Computed values

Formula; Symmetry; Functional; Calculated band gap [eV]; measured
Mg6Ti9N16; R-3m; HSE06; 1.1; -
LiSrAs; P6_3/mmc; r2SCAN+rVV10; 1.6; -
Sc17Mo3TcO36; P1; HSE06; 1.5; -
Nb6Tc7Al; R-3; r²SCAN; 0.0; -
double perovskite La2MgZrO6; -; HSE06; 6.0; -
TlAg3CdTiO6; P-6c2; DD-r2SCANH with spin-orbit coupling; 2.2; -
Rb3Hg2F7; Cmcm; HSE06; 3.1; -
chalcopyrite copper gallium telluride; -; HSE06; 1.3; band gap 1.24 eV (at about 300 K)
Li2TiSnO2(AsO4)2; P2_1/m; HSE06; 4.7; -
Ba2Pa2O7; Fd-3m; HSE06; 2.8; -
Ca2ZnO3; Cmc2_1; r²SCAN; 3.0; -
Cs2GeCl4; Pnma; HSE06; 4.7; -